| formula | space group | experiment | functional | lattice constant a [Å] | c [Å] | crystal density [g/cm^3] | mean nearest-neighbour distance [Å] |
|---|---|---|---|---|---|---|---|
| rhombohedral Ni3TeO6 | No. 146 | a = 5.109, c = 13.767 Å (292 K, X-ray diffraction) | PBEsol | 5.068 | 13.75 | 6.511 | 1.987 |